First-principles data

With r2SCAN+SOC, we obtain for Au4Al2Sn3BiSb2 in I-42m (on the lattice of Au4In2Sn3BiSb2) a density of states within about 0.4 eV of the Fermi level of 0.395 states/eV per atom.
Calculations on the Ta-W-Co-Ru compound TaWCoRu₅ in Immm, no. 71 with DFT-r2SCAN yield a mean distance from W to its 12 nearest neighbours of 2.697 Å.
With MS2, we obtain for the Zn-Co-Ga compound ZnCo₂Ga in Fm3̄m, no. 225 a volume of 11 Å³ per atom.
With DFT-r2SCAN, we obtain for barium phosphide (Ba₂P) in Pnnm, no. 58 a lowest optical phonon at the zone centre (negative if imaginary) of 19.18 cm⁻¹.
Calculations on B19 TiAu in Pmma, no. 51 with r2SCAN+SOC yield a density of states within about 0.2 eV of the Fermi level of 0.762 states/eV per atom, a largest spin moment on one atom of 0.875 μB and a largest orbital moment on one atom, in size of 0.007 μB. Measurements on it find an ordered moment of 0.15 μB (orthorhombic Pmma, for Ti, neutron diffraction).
With HSE12, we obtain for C49 hafnium disilicide (at 16 GPa) a calculated band gap of 0.0 eV. Experimentally, HfSi2 (Cmcm) at ambient pressure has a band gap of 0 eV (metallic, no gap).
With DFT-PBEsol, we obtain for ScAl5N6 in P-4m2 (remark: doubtful) a hole mass (harmonic mean over directions) of 1.235 m_e.
Calculations on SbGa₂Al₃As₆ in P3m1, no. 156 with HISS yield a calculated band gap of 0.2 eV.
With DFT (LDA), we obtain for ordered Zr₁.₇₅Ti₀.₂₅N in Imm2, no. 44 a calculated band gap of 0.0 eV.
With MS1, we obtain for Zn3CdSSe3 in R3m (remark: doubtful) a density of states within about 0.2 eV of the Fermi level of 0.249 states/eV per atom.
Calculations on the Hf-Ta-Rh compound HfTa₃Rh₄ in Cm, no. 8 (-0.8% (001) biaxial strain) with DFT-PBEsol yield a volume of 16 Å³ per atom.
With DFT-HSE06, we obtain for CuAgHgGeS3Te in P1 a calculated band gap of 0.9 eV.
Calculations on Ca₂Y₂AgAuTe₆ in Amm2, no. 38 (+2% (001) biaxial strain) with HLE16 yield a calculated smallest direct gap of 1.444 eV.
Calculations on lanthanum sulfide chloride in Pnma, no. 62 with DFT-r2SCAN yield a density of 4.748 g/cm³, a mean distance to the nearest neighbour of 2.907 Å, a lattice constant a of 7.450 Å, a lattice constant b of 4.304 Å, a lattice constant c of 9.006 Å and a mean distance from the S site to its 13 nearest neighbours of 3.395 Å. As measured, LaSCl (orthorhombic, α-CeSI type, Pbca) has a density of 4.16 g/cm³ (X-ray density, X-ray powder diffraction).
With PET-MAD-S 1.6 (machine-learned potential), we obtain for BaSr3ZnCd in Amm2 a shear modulus (Hill average) of 10.88 GPa, a Young's modulus (Hill average) of 26.83 GPa, a highest zone-centre vibration of the computed cell of 111.8 cm⁻¹, an energy of mixing from Ba4ZnCd and Sr4ZnCd in the Cmmm structure of 5.276 meV/atom, a Poisson's ratio (Hill average) of 0.233 and a longitudinal speed of sound in a polycrystal of 2.816 km/s.
With DFT-PBEsol, we obtain for ZrSi₃CGe₃ in R3m, no. 160 a volume of 20 Å³ per atom.
With DFT-r2SCAN, we obtain for praseodymium aluminum nickel oxide (Pr₂AlNiO₆) in R3̄, no. 148 a formation energy of -3.0 eV per atom.
Calculations on TaSiP in P4/nmm, no. 129 with DFT-r2SCAN yield a density of states within about 0.2 eV of the Fermi level of 0.217 states/eV per atom, a Drude plasma energy (mean over directions) of 2.613 eV, a Drude plasma energy (in the basal plane) of 2.617 eV, a Drude plasma energy (along c) of 2.604 eV, a resistivity times mean free path, ρλ (mean over directions) of 34.17 10⁻¹⁶ Ω m² and a resistivity times mean free path, ρλ (in the basal plane) of 32.45 10⁻¹⁶ Ω m².
With EAM (force field), we obtain for the Zr-Pd-Ag compound Zr₄PdAg in Cmmm, no. 65 (remark: doubtful: it relaxed to a cell whose proportions differ from the given one's by over 8%) a volume of 21 Å³ per atom.
Calculations on CaAsH in P2₁/m, no. 11 (lattice fixed to that of SrAsH) with PBEsol0+SOC yield a calculated band gap of 1.9 eV.
Calculations on the La-Pt-Au compound LaPt₂Au in P4/mmm, no. 123 with DFT-PBEsol yield a density of states within about 0.2 eV of the Fermi level of 0.339 states/eV per atom and a mean Fermi velocity of 3.771 10⁵ m/s.
With DFT-PBEsol, we obtain for ordered BeZnTe₀.₅Se₁.₅ in Pm, no. 6 (remark: without LO-TO splitting) a highest zone-center phonon frequency of 501 cm⁻¹.
With SCAN+rVV10, we obtain for the Au-Ag-Sn compound Au₂AgSn₂ in P3m1, no. 156 a density of states within about 0.2 eV of the Fermi level of 0.333 states/eV per atom.
With DFT-PBEsol, we obtain for magnesium zinc oxide (Mg₄Zn₃O₇) in I4/mmm, no. 139 an elastic constant C33 of 276.4 GPa, an elastic constant C44 of 112.1 GPa, a Poisson's ratio (Hill average) of 0.261, a longitudinal speed of sound in a polycrystal of 7.747 km/s, a transverse speed of sound in a polycrystal of 4.409 km/s and an elastic Debye temperature of 688.3 K.